Computed values

When WMoP2As2 in #8 (+0.75% biaxial strain in the (010) plane) is calculated with DFT-r2SCAN, the cell volume per atom is 16.0 Å³/atom.

We ran TM on TiRh in P4/mmm (+1.5% uniaxial strain along [001]) and found that its cell volume per atom is 14.7 Å³/atom. Experimentally, unstrained TiRh (P4/mmm) has a volume of 14.60 Å³/atom (diffraction).

We ran DFT (LDA) on hexagonal GaTe and found that its cell volume per atom is 29.2 Å³/atom. When GaTe (C2/m) is measured, the volume is 29.94 Å³/atom (diffraction).

We ran DFT-r2SCAN on ZrTi3Ni4In2Sb2 in #5 and found that its cell volume per atom is 17.6 Å³/atom.

We ran rMS-RPBEl on YPt2P2 in #129 and found that its cell volume per atom is 17.0 Å³/atom.

When BaSrCoVO6 in #216 is calculated with DFT-PBEsol, the cell volume per atom is 11.2 Å³/atom.

We ran SevenNet-l3i5 (machine-learned potential) on L12 TmIn3 and found that its cell volume per atom is 24.6 Å³/atom. In experiments on it, the volume is 23.53 Å³/atom (diffraction).

We ran Stillinger-Weber (force field) on Zn5STe4 in Imm2 and found that its cell volume per atom is 26.5 Å³/atom.

We ran DFT (LDA) on Y2GeCl2 in R-3m and found that its cell volume per atom is 24.3 Å³/atom.

When C6H8N10O10 in #2 (at 3 GPa) is calculated with rVV10, the cell volume per atom is 8.9 Å³/atom. In the lab, C6H8N10O10 (P-1) at ambient pressure shows a volume of 10.11 Å³/atom (173 K, diffraction).

We ran DFT-r2SCAN on BaSr2O3 in #12 and found that its cell volume per atom is 18.5 Å³/atom.

When NbSe2 in #186 (+0.5% uniaxial strain along [11-20]) is calculated with r2SCAN+D3(BJ), the cell volume per atom is 21.9 Å³/atom. In the lab, unstrained NbSe2 (P-6m2) shows a volume of 21.56 Å³/atom (diffraction).

We ran DFT-r2SCAN on Hf3ZrRu4 in #69 and found that its cell volume per atom is 17.0 Å³/atom.

We ran r2SCAN+D4 on C22H14N2O2S in #15 (+1.6% biaxial strain in the (100) plane) and found that its cell volume per atom is 10.6 Å³/atom. As measured, unstrained C22H14N2O2S (C2/c) has a volume of 10.67 Å³/atom (293 K, diffraction).

When PtInSi in #129 (+1.5% uniaxial strain along [110]) is calculated with MACE-MPA-0 (machine-learned potential), the cell volume per atom is 19.2 Å³/atom.

When KBa2O6I in #148 (+1.6% uniaxial strain along [11-20]) is calculated with DFT-PBEsol, the cell volume per atom is 16.2 Å³/atom.

We ran r2SCAN+D3(BJ) on VSn2Pt2S10 in P-3m1 and found that its cell volume per atom is 20.2 Å³/atom.

We ran DFT-PBEsol on Mg3Cd2ZnSe6 in #115 and found that its cell volume per atom is 26.1 Å³/atom.

When HgCu5 in #38 is calculated with r2SCAN+D4+SOC, the cell volume per atom is 12.9 Å³/atom.

When Ta2TiSiC4 in #156 (-1% biaxial strain in the (10-10) plane) is calculated with DFT-PBEsol, the cell volume per atom is 12.6 Å³/atom.

When Cs2YbBrCl3 in #67 is calculated with DFT-r2SCAN, the cell volume per atom is 36.8 Å³/atom.

When Ba6Ni5O15 in #155 (at 9 GPa) is calculated with DFT-r2SCAN, the cell volume per atom is 13.0 Å³/atom.

When Ba6MgHg in #139 is calculated with HSE03, the cell volume per atom is 53.4 Å³/atom.

We ran rVV10 on Xe in #194 and found that its cell volume per atom is 54.2 Å³/atom.